Relaxed structures from a DFT study of Pd on Sb's site in Sb2Te3 (R-3m)

They can include metastable forms and reference structures, such as a clean host or a free molecule. Learned potentials proposed many of the starting structures, and made any amorphous part.

A periodic cell (PdSb37Te57, charge -3), relaxed in r2SCAN+rVV10:
95
Lattice="-4.2864 9.8991 -10.3073 -15.0026 3.7122 0 -4.2864 12.3739 10.3073" pbc="T T T"
Te -19.267 13.6 -10.275
Sb -17.136 12.38 -8.318
Sb -12.851 12.369 -8.297
Sb -8.557 12.352 -8.328
Te -4.278 7.404 -6.613
Te -14.988 11.139 -6.601
Te -10.704 11.134 -6.607
Te -6.421 11.127 -6.61
Te -17.137 14.847 -6.609
Te -12.846 14.862 -6.599
Te -8.559 14.86 -6.572
Te -6.395 6.143 -3.663
Te -10.68 6.178 -3.655
Te -8.556 9.891 -3.683
Te -4.258 9.896 -3.673
Te -10.744 13.623 -3.675
Te -6.402 13.615 -3.673
Te -17.133 9.924 -3.627
Te -12.833 9.893 -3.65
Te -15.005 13.613 -3.631
Te -17.109 17.316 -3.648
Te -12.882 17.289 -3.62
Te -8.535 17.307 -3.64
Sb -12.831 4.944 -1.969
Sb -10.665 8.678 -1.958
Sb -8.581 12.4 -1.995
Sb -12.868 19.727 -2
Sb -8.578 19.787 -1.973
Sb -8.517 4.982 -1.931
Sb -14.983 8.665 -1.943
Sb -6.377 8.665 -1.942
Sb -12.806 12.343 -1.894
Sb -17.109 12.385 -1.937
Sb -15.086 16.019 -1.867
Sb -10.724 16.05 -1.908
Sb -19.247 16.068 -1.93
Sb -6.421 16.064 -1.95
Sb -17.156 19.77 -1.939
Sb -4.271 5.091 -1.822
Te -6.412 11.126 -0.193
Te -10.698 3.704 0.019
Te -6.413 3.71 0.028
Te -2.123 3.71 0.022
Te -12.836 7.421 0.022
Te -8.536 7.434 0.028
Te -4.289 7.488 0.028
Te -14.999 11.141 0.032
Te -10.683 11.13 -0.004
Te -17.199 14.819 0.039
Te -12.832 14.822 0.04
Te -8.546 14.821 0.007
Te -14.98 18.549 0.049
Te -10.704 18.548 0.021
Te -21.413 22.255 0.036
Te -17.127 22.26 0.045
Te -12.842 22.271 0.036
Te -19.281 18.518 0.058
Sb -14.988 6.188 1.995
Sb -10.682 6.226 2.023
Sb -12.803 9.882 2.017
Sb -10.702 13.592 2
Sb -17.181 17.252 2.029
Sb -12.871 17.289 2.001
Sb -8.541 17.277 2.005
Sb -19.304 21.005 2.022
Sb -15.011 21.001 2.004
Sb -10.703 21.01 1.992
Sb -6.382 6.237 2.056
Sb -17.136 9.994 2.105
Sb -15.091 13.542 2.091
Sb -8.301 9.892 2.179
Sb -6.306 13.404 2.188
Pd -5.642 10.667 2.263
Te -10.743 8.647 3.732
Te -14.981 8.658 3.7
Te -17.161 12.387 3.697
Te -12.831 12.365 3.703
Te -10.7 16.049 3.705
Te -15 16.058 3.733
Te -6.435 16.112 3.737
Te -17.134 19.774 3.71
Te -12.842 19.771 3.707
Te -6.333 8.593 3.817
Te -8.58 12.36 3.812
Te -19.184 16.035 3.81
Te -6.402 11.119 6.636
Te -14.968 11.113 6.656
Te -10.715 11.114 6.654
Te -17.103 14.829 6.653
Te -12.83 14.841 6.657
Te -8.548 14.862 6.673
Te -19.274 18.585 6.656
Sb -10.667 13.632 8.336
Sb -14.954 13.601 8.363
Sb -6.447 13.648 8.353

A periodic cell (PdSb37Te57, charge -2, net moment 1 μB), relaxed in r2SCAN+rVV10:
95
Lattice="-4.2864 9.8991 -10.3073 -15.0026 3.7122 0 -4.2864 12.3739 10.3073" pbc="T T T"
Te -19.29 13.623 -10.287
Sb -17.155 12.404 -8.325
Sb -12.857 12.408 -8.315
Sb -8.572 12.391 -8.329
Te -4.289 7.439 -6.608
Te -14.998 11.169 -6.609
Te -10.709 11.161 -6.614
Te -6.434 11.165 -6.617
Te -17.154 14.872 -6.612
Te -12.846 14.888 -6.604
Te -8.571 14.878 -6.605
Te -10.712 6.199 -3.674
Te -12.845 9.919 -3.67
Te -8.573 17.323 -3.662
Te -6.411 6.216 -3.649
Te -17.146 9.933 -3.646
Te -8.548 9.929 -3.642
Te -4.275 9.927 -3.649
Te -14.998 13.629 -3.637
Te -10.671 13.604 -3.627
Te -6.414 13.613 -3.626
Te -17.145 17.311 -3.624
Te -12.873 17.295 -3.627
Sb -12.873 4.961 -1.984
Sb -8.552 4.973 -1.975
Sb -15.004 8.666 -1.983
Sb -10.698 8.683 -1.966
Sb -17.145 19.816 -1.95
Sb -12.88 19.763 -1.967
Sb -8.6 19.805 -1.978
Sb -6.407 8.701 -1.926
Sb -8.477 12.345 -1.853
Sb -17.126 12.406 -1.929
Sb -12.816 12.384 -1.947
Sb -15.058 16.047 -1.873
Sb -19.274 16.097 -1.915
Sb -10.718 16.063 -1.939
Sb -6.439 16.101 -1.948
Sb -4.28 5.121 -1.84
Te -10.715 3.724 0.009
Te -6.428 3.714 -0.012
Te -2.14 3.714 -0.008
Te -12.854 7.436 0.008
Te -8.569 7.431 0.006
Te -4.283 7.511 0.04
Te -14.995 11.142 0.018
Te -10.704 11.145 0.017
Te -12.847 14.849 0.033
Te -8.569 14.85 0.037
Te -19.293 18.572 0.045
Te -15.007 18.567 0.028
Te -10.723 18.567 0.037
Te -21.433 22.284 0.033
Te -17.148 22.284 0.031
Te -12.856 22.285 0.016
Te -6.279 11.065 0.144
Te -17.286 14.778 0.148
Pd -4.281 9.977 1.93
Sb -15.013 6.215 1.979
Sb -10.709 6.21 2
Sb -6.409 6.246 2.009
Sb -12.844 9.904 2.013
Sb -8.5 9.903 2.015
Sb -17.154 9.955 2.006
Sb -15.062 13.594 2.009
Sb -10.71 13.6 2.026
Sb -12.885 17.316 2.008
Sb -8.577 17.32 2.011
Sb -15.016 21.043 1.999
Sb -10.723 21.043 1.989
Sb -19.287 21.066 1.999
Sb -6.378 13.612 2.08
Sb -17.21 17.314 2.067
Te -6.216 8.776 3.476
Te -17.346 12.488 3.484
Te -19.289 16.035 3.636
Te -15.011 8.696 3.7
Te -10.693 8.656 3.71
Te -8.552 12.349 3.735
Te -12.874 12.366 3.717
Te -15.03 16.075 3.723
Te -10.721 16.082 3.719
Te -6.432 16.106 3.728
Te -17.15 19.821 3.717
Te -12.863 19.809 3.705
Te -15.021 11.149 6.64
Te -10.724 11.11 6.643
Te -6.43 11.105 6.632
Te -17.155 14.848 6.628
Te -8.574 14.841 6.629
Te -12.852 14.851 6.63
Te -19.29 18.562 6.609
Sb -15.001 13.623 8.338
Sb -6.47 13.643 8.307
Sb -10.671 13.655 8.319

A periodic cell (PdSb37Te57, charge -1), relaxed in r2SCAN+rVV10:
95
Lattice="-4.2864 9.8991 -10.3073 -15.0026 3.7122 0 -4.2864 12.3739 10.3073" pbc="T T T"
Te -19.283 13.614 -10.294
Sb -12.862 12.378 -8.354
Sb -8.582 12.356 -8.352
Sb -17.159 12.385 -8.347
Te -4.281 7.421 -6.65
Te -10.701 11.14 -6.668
Te -6.424 11.142 -6.667
Te -14.984 11.152 -6.659
Te -17.143 14.855 -6.661
Te -12.813 14.876 -6.682
Te -8.569 14.856 -6.68
Te -17.126 9.902 -3.655
Te -10.708 6.178 -3.648
Te -6.417 6.185 -3.644
Te -12.839 9.904 -3.634
Te -8.548 9.905 -3.634
Te -4.274 9.913 -3.635
Te -14.976 13.601 -3.63
Te -10.663 13.589 -3.596
Te -6.408 13.612 -3.605
Te -17.143 17.295 -3.588
Te -12.862 17.282 -3.637
Te -8.552 17.304 -3.599
Sb -12.857 4.951 -1.973
Sb -8.545 4.951 -1.971
Sb -14.991 8.632 -1.977
Sb -10.692 8.663 -1.96
Sb -17.112 12.356 -1.971
Sb -8.562 12.381 -1.963
Sb -8.566 19.8 -1.956
Sb -4.263 5.041 -1.904
Sb -6.399 8.666 -1.947
Sb -12.847 12.35 -1.908
Sb -19.271 16.09 -1.925
Sb -14.986 16.067 -1.937
Sb -10.657 16.07 -1.864
Sb -6.397 16.1 -1.902
Sb -17.121 19.803 -1.905
Sb -12.869 19.774 -1.925
Te -4.269 7.376 -0.087
Te -10.713 3.711 -0.001
Te -6.417 3.686 -0.031
Te -2.134 3.69 -0.027
Te -12.847 7.421 0
Te -8.559 7.413 -0.01
Te -14.992 11.135 -0.007
Te -10.696 11.126 0.003
Te -12.835 14.829 0.038
Te -8.558 14.824 0.04
Te -19.285 18.542 0.048
Te -10.723 18.55 0.029
Te -15.005 18.553 0.029
Te -21.425 22.269 0.033
Te -17.145 22.272 0.019
Te -12.851 22.264 -0.012
Te -6.218 11.007 0.191
Te -17.321 14.737 0.172
Pd -4.275 9.874 1.708
Sb -15.018 6.19 1.941
Sb -6.418 6.187 1.927
Sb -17.174 9.9 1.929
Sb -8.51 9.907 1.937
Sb -10.722 6.199 1.969
Sb -12.852 9.892 1.984
Sb -15.054 13.576 1.956
Sb -10.717 13.579 2.015
Sb -12.894 17.293 1.988
Sb -8.58 17.3 1.991
Sb -19.287 21.044 1.969
Sb -15.021 21.014 1.967
Sb -10.719 21.021 1.972
Sb -6.354 13.585 2.098
Sb -17.232 17.299 2.106
Te -17.44 12.515 3.346
Te -6.119 8.796 3.37
Te -15.026 8.694 3.63
Te -10.702 8.655 3.638
Te -12.881 12.346 3.68
Te -8.55 12.316 3.689
Te -15.02 16.048 3.677
Te -10.715 16.061 3.678
Te -6.432 16.11 3.685
Te -17.122 19.835 3.683
Te -12.857 19.793 3.652
Te -19.279 16.157 3.751
Te -8.567 14.747 6.595
Te -19.289 18.568 6.636
Te -15.008 11.133 6.7
Te -10.731 11.076 6.676
Te -6.425 11.076 6.673
Te -17.152 14.831 6.669
Te -12.859 14.839 6.653
Sb -10.652 13.624 8.288
Sb -6.461 13.608 8.298
Sb -14.977 13.614 8.359

A periodic cell (PdSb19Te30, charge -3), relaxed in r2SCAN+rVV10:
50
Lattice="10.7161 -3.7122 0 -4.2864 2.4748 -10.3073 0 14.8487 0" pbc="T T T"
Te 4.221 2.436 -10.289
Te 0.052 2.474 -10.292
Te 2.145 13.72 -10.303
Sb -2.2 8.685 -8.368
Sb 2.118 8.703 -8.391
Sb 6.414 8.658 -8.393
Sb -2.077 16.046 -8.353
Sb 6.413 1.191 -8.255
Sb 4.201 4.927 -8.321
Sb 0.045 4.954 -8.29
Sb 4.314 12.423 -8.315
Sb -0.002 12.47 -8.323
Pd 2.146 1.189 -7.518
Te 4.281 0.006 -6.674
Te 2.101 3.666 -6.713
Te 4.231 7.445 -6.69
Te -0.039 7.484 -6.657
Te 6.412 11.132 -6.678
Te -2.205 11.173 -6.666
Te -0.026 14.882 -6.696
Te -2.125 3.717 -6.616
Te 6.375 3.732 -6.625
Te 2.118 11.21 -6.647
Te 6.437 -1.225 -3.714
Te 0.021 2.486 -3.664
Te 4.326 2.462 -3.67
Te 8.575 2.468 -3.687
Te 2.134 6.163 -3.702
Te 6.412 6.21 -3.698
Te 0.014 9.918 -3.739
Te 4.295 9.936 -3.682
Te 8.576 9.938 -3.711
Te 2.161 13.66 -3.695
Sb 8.602 -2.437 -2.003
Sb 6.459 1.24 -1.954
Sb 4.254 4.99 -2.009
Sb 8.509 4.996 -2.047
Sb 2.091 8.617 -2.029
Sb -0.002 12.42 -2.016
Sb 4.3 12.406 -1.995
Sb 2.257 1.225 -1.857
Sb -0.099 4.863 -1.865
Sb 6.429 8.846 -1.875
Te -0.006 0.02 -0.046
Te 2.124 3.745 -0.019
Te 6.424 3.749 -0.028
Te 10.69 3.727 -0.04
Te 4.256 7.463 -0.021
Te 8.556 7.455 -0.044
Te 2.129 11.158 -0.039

A periodic cell (PdSb37Te57, charge -3), relaxed in r2SCAN+rVV10:
95
Lattice="-4.2864 9.8991 -10.3073 -15.0026 3.7122 0 -4.2864 12.3739 10.3073" pbc="T T T"
Te -4.285 9.896 -10.297
Sb -17.176 12.367 -8.359
Sb -12.872 12.357 -8.331
Sb -8.576 12.355 -8.347
Te -4.295 7.416 -6.661
Te -10.704 11.134 -6.652
Te -6.434 11.121 -6.662
Te -17.156 14.834 -6.657
Te -15.003 11.145 -6.649
Te -12.872 14.823 -6.639
Te -8.565 14.866 -6.591
Te -10.699 6.195 -3.625
Te -6.401 6.211 -3.58
Te -17.14 9.928 -3.58
Te -12.843 9.909 -3.623
Te -8.542 9.902 -3.592
Te -4.276 9.906 -3.579
Te -15.024 13.615 -3.585
Te -10.71 13.605 -3.637
Te -6.413 13.6 -3.583
Te -17.153 17.298 -3.566
Te -12.881 17.3 -3.643
Te -8.567 17.323 -3.636
Sb -12.85 4.949 -1.971
Sb -10.739 16.033 -1.961
Sb -12.877 19.723 -1.987
Sb -8.602 19.792 -1.986
Sb -8.523 4.983 -1.928
Sb -14.977 8.688 -1.94
Sb -10.657 8.676 -1.936
Sb -6.368 8.696 -1.86
Sb -17.112 12.402 -1.87
Sb -12.772 12.391 -1.948
Sb -19.265 16.073 -1.858
Sb -6.43 16.078 -1.939
Sb -17.112 19.809 -1.931
Sb -4.255 5.137 -1.776
Sb -8.427 12.304 -1.798
Sb -15.097 16.011 -1.807
Te -10.714 3.699 0.011
Te -6.433 3.704 0.01
Te -2.126 3.721 0.028
Te -12.854 7.414 0.018
Te -8.574 7.413 0.031
Te -14.989 11.134 0.04
Te -10.703 11.124 0.018
Te -12.825 14.827 0.035
Te -8.567 14.852 0.013
Te -14.988 18.565 0.039
Te -10.716 18.552 0.014
Te -21.43 22.28 0.019
Te -17.138 22.27 0.029
Te -12.852 22.285 0.025
Te -4.282 7.504 0.072
Te -6.384 11.105 0.052
Te -17.196 14.811 0.083
Te -19.285 18.57 0.051
Sb -10.743 20.993 1.941
Sb -19.296 21.053 1.946
Sb -15.018 6.164 1.965
Sb -10.725 6.159 1.95
Sb -12.854 9.874 1.953
Sb -10.712 13.59 1.98
Sb -12.91 17.285 1.965
Sb -8.597 17.302 1.964
Sb -15.017 21.013 1.974
Sb -6.447 6.226 2.11
Sb -8.531 9.845 2.102
Sb -17.129 9.948 2.072
Sb -15.056 13.538 2.076
Sb -6.382 13.603 2.072
Sb -17.23 17.308 2.095
Pd -4.287 9.844 3.014
Te -10.732 8.631 3.658
Te -6.437 8.638 3.743
Te -14.981 8.65 3.659
Te -8.545 12.347 3.714
Te -17.112 12.354 3.723
Te -12.833 12.36 3.663
Te -19.29 16.054 3.68
Te -15.005 16.068 3.707
Te -10.711 16.072 3.656
Te -6.429 16.093 3.663
Te -17.135 19.826 3.677
Te -12.85 19.775 3.651
Te -14.976 11.119 6.698
Te -10.72 11.118 6.677
Te -6.432 11.143 6.672
Te -17.131 14.838 6.663
Te -12.838 14.855 6.679
Te -8.558 14.879 6.686
Te -19.279 18.572 6.678
Sb -14.974 13.609 8.348
Sb -10.637 13.686 8.343
Sb -6.449 13.665 8.355

A periodic cell (PdSb19Te30, charge +1), relaxed in HSE06 with forces of up to 0.11 eV/Å left:
50
Lattice="10.7161 -3.7122 0 -4.2864 2.4748 -10.3073 0 14.8487 0" pbc="T T T"
Te 2.143 6.165 -10.28
Te 6.446 6.186 -10.264
Te 0.008 9.887 -10.285
Te 4.282 9.916 -10.3
Te 0.151 2.37 -10.18
Te 4.162 2.408 -10.212
Te -2.142 6.211 -10.25
Te 2.153 13.756 -10.228
Pd 2.129 1.204 -8.674
Sb 4.266 12.373 -8.375
Sb -2.144 16.075 -8.362
Sb 6.376 1.247 -8.319
Sb -0.013 4.902 -8.302
Sb 4.295 4.939 -8.334
Sb 2.147 8.639 -8.303
Sb -2.104 8.654 -8.254
Sb 6.448 8.695 -8.274
Sb 0.021 12.355 -8.337
Te 2.133 3.331 -6.989
Te 0.224 14.97 -6.979
Te 3.967 0.167 -6.946
Te 2.137 11.166 -6.659
Te -2.181 3.69 -6.635
Te 6.415 3.718 -6.642
Te 0.02 7.398 -6.603
Te 4.275 7.432 -6.637
Te -2.134 11.216 -6.592
Te 6.394 11.173 -6.634
Te 6.434 -1.206 -3.724
Te 4.291 9.878 -3.68
Te 8.597 9.885 -3.685
Te 0.051 2.494 -3.553
Te 4.293 2.526 -3.583
Te 8.6 2.473 -3.589
Te 2.139 6.152 -3.569
Te 6.472 6.215 -3.599
Te 0.015 9.856 -3.603
Te 2.162 13.613 -3.644
Sb 8.58 -2.49 -1.998
Sb 2.134 1.235 -1.956
Sb 6.419 1.259 -1.976
Sb 6.422 8.675 -1.998
Sb 4.286 12.374 -2.048
Sb -0.008 5.014 -1.866
Sb 4.271 4.976 -1.875
Sb 8.57 4.963 -1.885
Sb 2.138 8.686 -1.926
Sb 0.01 12.365 -1.949
Te -0.012 0.023 -0.026
Te 2.139 11.151 -0.021

A periodic cell (PdSb19Te30, net moment 1 μB), relaxed in HSE06:
50
Lattice="10.7161 -3.7122 0 -4.2864 2.4748 -10.3073 0 14.8487 0" pbc="T T T"
Te -2.148 6.209 -10.261
Te 2.14 6.163 -10.3
Te 6.43 6.183 -10.287
Te 0.177 2.367 -10.142
Te 4.125 2.369 -10.149
Pd 2.139 1.252 -8.6
Sb 0.026 12.373 -8.373
Sb 4.274 12.375 -8.391
Sb -2.087 16.096 -8.375
Sb 6.372 1.257 -8.329
Sb 0.009 4.933 -8.254
Sb 4.261 4.941 -8.294
Sb -2.149 8.666 -8.304
Sb 2.132 8.651 -8.335
Sb 6.432 8.692 -8.297
Te 3.991 0.147 -6.951
Te 0.255 14.972 -6.993
Te 2.126 3.534 -6.827
Te 2.125 11.157 -6.698
Te 6.394 11.168 -6.677
Te -2.156 3.683 -6.625
Te 6.402 3.721 -6.634
Te -0.011 7.444 -6.619
Te 4.261 7.445 -6.644
Te -2.141 11.218 -6.638
Te 6.447 -1.226 -3.698
Te 6.445 6.134 -3.655
Te 4.282 9.896 -3.651
Te 8.592 9.904 -3.672
Te 8.604 2.431 -3.616
Te 0.078 2.472 -3.556
Te 4.315 2.478 -3.601
Te 2.14 6.139 -3.605
Te -0.003 9.87 -3.632
Te 2.159 13.618 -3.629
Sb 8.584 -2.493 -1.98
Sb 6.448 1.244 -1.974
Sb 8.528 4.96 -1.956
Sb -0.011 12.379 -1.974
Sb 4.286 12.372 -2.006
Sb 2.155 1.242 -1.946
Sb 0.035 5.011 -1.887
Sb 4.307 4.964 -1.93
Sb 2.117 8.683 -1.945
Sb 6.419 8.732 -1.93
Te -0.003 0.009 -0.022
Te 4.285 7.41 0.001
Te 8.557 7.425 -0.018
Te 2.137 11.143 -0.031
Te 6.448 11.158 -0.034

A periodic cell (PdSb19Te30, charge -1), relaxed in HSE06:
50
Lattice="10.7161 -3.7122 0 -4.2864 2.4748 -10.3073 0 14.8487 0" pbc="T T T"
Te -2.148 6.193 -10.278
Te 0.231 2.348 -10.095
Te 4.094 2.333 -10.101
Pd 2.155 1.259 -8.559
Sb 6.357 1.273 -8.371
Sb 2.119 8.664 -8.352
Sb 0.014 12.391 -8.381
Sb 4.29 12.39 -8.388
Sb -2.021 16.129 -8.381
Sb -2.187 8.685 -8.344
Sb 6.413 8.734 -8.328
Sb 0.047 4.941 -8.166
Sb 4.2 4.935 -8.22
Te 3.989 0.138 -6.965
Te 0.307 14.984 -6.988
Te 4.265 7.469 -6.658
Te -2.15 11.212 -6.665
Te 2.12 11.151 -6.709
Te 6.397 11.174 -6.675
Te -2.116 3.668 -6.6
Te 6.387 3.7 -6.639
Te -0.055 7.489 -6.633
Te 2.125 3.855 -6.536
Te 6.452 -1.252 -3.691
Te 6.424 6.024 -3.734
Te 8.618 9.9 -3.694
Te 0.103 2.434 -3.572
Te 4.309 2.413 -3.621
Te 8.611 2.392 -3.629
Te 2.139 6.181 -3.624
Te -0.012 9.867 -3.64
Te 4.272 9.899 -3.638
Te 2.16 13.605 -3.639
Sb 8.604 -2.502 -1.968
Sb 6.459 1.239 -1.995
Sb 4.325 4.962 -1.966
Sb 8.482 4.96 -1.987
Sb -0.019 12.367 -1.994
Sb 4.272 12.373 -2.002
Sb 2.156 1.252 -1.926
Sb 0.07 5.024 -1.896
Sb 2.085 8.663 -1.92
Sb 6.411 8.749 -1.933
Te 6.454 11.028 -0.137
Te 6.419 3.679 -0.004
Te 10.697 3.719 -0.001
Te 4.273 7.393 -0.018
Te 8.555 7.394 -0.036
Te 2.143 11.153 -0.023
Te 0.002 14.837 -0.015

A periodic cell (PdSb19Te30, charge -2, net moment 1 μB), relaxed in HSE06:
50
Lattice="10.7161 -3.7122 0 -4.2864 2.4748 -10.3073 0 14.8487 0" pbc="T T T"
Te -2.143 6.187 -10.292
Te 6.425 6.186 -10.305
Te 0.134 2.394 -10.204
Te 4.168 2.385 -10.192
Pd 2.148 1.322 -8.404
Sb 2.127 8.669 -8.364
Sb 6.421 8.686 -8.361
Sb 0.014 12.422 -8.381
Sb 4.307 12.409 -8.353
Sb -2.041 16.064 -8.376
Sb 6.372 1.232 -8.34
Sb 4.214 4.937 -8.273
Sb -2.184 8.683 -8.339
Sb 0.038 4.934 -8.236
Te 4.091 0.082 -6.893
Te 0.179 14.911 -6.907
Te 2.12 3.707 -6.697
Te 4.254 7.448 -6.669
Te 6.412 11.145 -6.687
Te -2.174 11.179 -6.672
Te 2.121 11.17 -6.695
Te -2.126 3.671 -6.637
Te 6.392 3.701 -6.638
Te -0.032 7.462 -6.643
Te 6.441 -1.245 -3.685
Te 6.435 6.093 -3.688
Te 0.001 9.865 -3.672
Te 8.601 9.925 -3.676
Te 4.323 2.428 -3.61
Te 8.605 2.406 -3.633
Te 0.076 2.465 -3.574
Te 2.132 6.135 -3.624
Te 4.289 9.9 -3.648
Te 2.161 13.635 -3.644
Sb 8.623 -2.447 -1.961
Sb 6.468 1.237 -1.975
Sb 4.305 4.981 -1.973
Sb 8.496 4.972 -1.979
Sb 2.101 8.627 -1.972
Sb -0.011 12.389 -2.016
Sb 4.278 12.395 -1.991
Sb -0.034 4.913 -1.854
Sb 6.42 8.827 -1.883
Sb 2.229 1.237 -1.846
Te 6.438 11.144 -0.051
Te 6.435 3.694 -0.003
Te 4.279 7.404 -0.023
Te 8.555 7.405 -0.04
Te 2.131 11.132 -0.029
Te -0.002 14.842 -0.03

A periodic cell (PdSb19Te30, charge -3), relaxed in HSE06:
50
Lattice="10.7161 -3.7122 0 -4.2864 2.4748 -10.3073 0 14.8487 0" pbc="T T T"
Te -2.125 13.635 -10.296
Sb 4.252 4.891 -8.363
Sb -2.157 8.641 -8.367
Sb 2.124 8.634 -8.381
Sb 6.364 1.161 -8.263
Sb 6.425 8.706 -8.34
Sb 0.023 12.425 -8.331
Sb 4.319 12.429 -8.274
Sb 0.121 4.769 -8.22
Sb -1.893 16.054 -8.25
Pd 0.726 2.014 -8.013
Te 4.266 0.003 -6.723
Te 6.402 3.705 -6.656
Te 4.257 7.394 -6.728
Te -0.037 7.474 -6.689
Te 2.124 11.149 -6.683
Te 6.373 11.117 -6.657
Te -2.176 11.156 -6.697
Te -2.147 3.714 -6.597
Te 2.212 3.753 -6.578
Te 0.015 14.766 -6.536
Te 6.459 -1.282 -3.712
Te 8.618 2.472 -3.671
Te 4.312 9.873 -3.665
Te 2.158 13.602 -3.668
Te -0.007 2.47 -3.646
Te 4.303 2.459 -3.636
Te 2.169 6.201 -3.614
Te 6.439 6.16 -3.649
Te 0.027 9.905 -3.649
Te 8.595 9.894 -3.637
Sb 8.609 -2.477 -1.952
Sb 6.492 1.221 -2.008
Sb 4.256 4.957 -1.986
Sb 8.52 4.963 -1.996
Sb 2.142 8.643 -1.966
Sb 0.007 12.382 -1.977
Sb 4.324 12.358 -1.999
Sb 2.118 1.273 -1.949
Sb 6.442 8.767 -1.884
Sb -0.051 4.908 -1.83
Te 4.317 0.008 -0.198
Te 6.436 11.148 -0.051
Te 0.001 0.012 -0.023
Te 8.562 -0.013 -0.04
Te 2.136 3.715 -0.035
Te 6.437 3.678 -0.027
Te 0.002 7.429 -0.021
Te 4.285 7.424 0.001
Te 8.564 7.42 -0.024

A periodic cell (PdSb19Te30, charge -1, net moment 2 μB), relaxed in HSE06:
50
Lattice="10.7161 -3.7122 0 -4.2864 2.4748 -10.3073 0 14.8487 0" pbc="T T T"
Te -2.146 6.203 -10.281
Te 2.15 6.177 -10.297
Te 6.433 6.188 -10.289
Te 2.152 13.716 -10.265
Te 0.091 2.419 -10.233
Te 4.185 2.417 -10.224
Pd 2.135 1.206 -8.57
Sb 0.026 12.409 -8.365
Sb 4.282 12.402 -8.362
Sb -2.093 16.06 -8.365
Sb 6.379 1.224 -8.312
Sb 0.016 4.897 -8.303
Sb 4.256 4.917 -8.326
Sb -2.144 8.662 -8.303
Sb 2.14 8.655 -8.334
Sb 6.439 8.674 -8.319
Te 4.095 0.097 -6.877
Te 2.125 3.448 -6.918
Te 0.148 14.928 -6.901
Te 4.256 7.435 -6.666
Te 2.123 11.177 -6.681
Te 6.408 11.16 -6.678
Te -2.157 3.688 -6.646
Te 6.406 3.714 -6.64
Te -0.003 7.432 -6.64
Te -2.151 11.195 -6.647
Te 6.439 -1.221 -3.698
Te 4.294 9.9 -3.653
Te 8.595 9.916 -3.667
Te 0.045 2.496 -3.569
Te 4.32 2.483 -3.595
Te 8.596 2.453 -3.616
Te 2.131 6.146 -3.584
Te 6.447 6.193 -3.615
Te 0.013 9.875 -3.648
Te 2.167 13.628 -3.636
Sb 8.601 -2.46 -1.984
Sb 6.448 1.245 -1.966
Sb 2.116 8.652 -1.953
Sb -0.002 12.387 -1.984
Sb 4.296 12.384 -2.01
Sb 2.201 1.231 -1.895
Sb -0.043 4.938 -1.857
Sb 4.274 4.98 -1.926
Sb 8.544 4.968 -1.946
Sb 6.429 8.741 -1.936
Te -0.006 0.015 -0.031
Te 4.288 7.42 -0.004
Te 8.564 7.431 -0.018
Te 2.132 11.144 -0.021

A periodic cell (PdSb19Te30, charge +1), relaxed in DD-RSH-CAM:
50
Lattice="10.7161 -3.7122 0 -4.2864 2.4748 -10.3073 0 14.8487 0" pbc="T T T"
Te 2.142 6.165 -10.282
Te -4.266 9.899 -10.266
Te 0.009 9.889 -10.284
Te 4.281 9.916 -10.303
Te 0.149 2.371 -10.186
Te 4.17 2.415 -10.218
Te -2.14 6.212 -10.248
Te 2.152 13.753 -10.237
Pd 2.119 1.205 -8.653
Sb 4.262 12.378 -8.369
Sb 6.373 1.25 -8.31
Sb -0.008 4.899 -8.291
Sb 4.292 4.938 -8.325
Sb 2.146 8.642 -8.293
Sb 6.446 8.692 -8.266
Sb 0.02 12.357 -8.326
Sb -2.138 16.073 -8.348
Sb -2.107 8.657 -8.242
Te 3.959 0.175 -6.915
Te 2.138 3.332 -6.943
Te 0.206 14.952 -6.928
Te -2.184 3.692 -6.596
Te 6.41 3.721 -6.602
Te 0.019 7.396 -6.566
Te 4.271 7.43 -6.601
Te -2.14 11.215 -6.551
Te 2.137 11.168 -6.62
Te 6.387 11.177 -6.601
Te 6.433 -1.205 -3.768
Te 4.293 9.873 -3.724
Te 8.605 9.885 -3.73
Te 2.162 13.609 -3.681
Te 0.051 2.502 -3.591
Te 4.292 2.531 -3.613
Te 8.602 2.472 -3.623
Te 2.146 6.151 -3.61
Te 6.476 6.209 -3.64
Te 0.021 9.854 -3.64
Sb 4.289 12.37 -2.057
Sb 8.581 -2.488 -2.008
Sb 2.137 1.232 -1.962
Sb 6.422 1.254 -1.983
Sb 6.427 8.682 -2.004
Sb 0.01 12.366 -1.96
Sb -0.013 5.007 -1.87
Sb 4.274 4.979 -1.887
Sb 8.572 4.962 -1.896
Sb 2.141 8.681 -1.938
Te -0.006 0.023 -0.026
Te 2.143 11.152 -0.021

A periodic cell (PdSb19Te30, net moment 1 μB), relaxed in DD-RSH-CAM:
50
Lattice="10.7161 -3.7122 0 -4.2864 2.4748 -10.3073 0 14.8487 0" pbc="T T T"
Te -2.147 6.208 -10.259
Te 2.139 6.163 -10.301
Te 6.428 6.182 -10.286
Te -0.003 9.886 -10.304
Te 4.131 2.375 -10.152
Te 0.171 2.37 -10.148
Pd 2.137 1.256 -8.583
Sb 0.025 12.375 -8.364
Sb 4.272 12.378 -8.384
Sb -2.087 16.095 -8.367
Sb 6.371 1.257 -8.318
Sb 4.259 4.94 -8.284
Sb -2.15 8.669 -8.292
Sb 2.131 8.652 -8.327
Sb 6.43 8.691 -8.29
Sb 0.01 4.931 -8.245
Te 0.252 14.969 -6.956
Te 3.99 0.15 -6.914
Te 2.125 3.535 -6.784
Te 2.125 11.158 -6.662
Te -2.16 3.686 -6.587
Te 6.401 3.723 -6.596
Te -0.014 7.445 -6.584
Te 4.258 7.445 -6.609
Te -2.145 11.218 -6.599
Te 6.392 11.172 -6.644
Te 6.445 -1.226 -3.741
Te 6.449 6.136 -3.693
Te 0.001 9.867 -3.665
Te 4.285 9.893 -3.69
Te 8.596 9.902 -3.714
Te 2.158 13.617 -3.666
Te 8.606 2.429 -3.649
Te 0.077 2.477 -3.591
Te 4.316 2.48 -3.632
Te 2.146 6.137 -3.648
Sb 8.584 -2.491 -1.992
Sb 6.447 1.238 -1.98
Sb 8.53 4.957 -1.964
Sb 2.12 8.675 -1.958
Sb -0.01 12.379 -1.984
Sb 4.286 12.372 -2.016
Sb 2.16 1.238 -1.949
Sb 0.032 5.004 -1.893
Sb 4.305 4.965 -1.94
Sb 6.422 8.728 -1.941
Te 0 0.01 -0.022
Te 8.557 7.425 -0.018
Te 2.139 11.143 -0.032
Te 6.448 11.161 -0.038
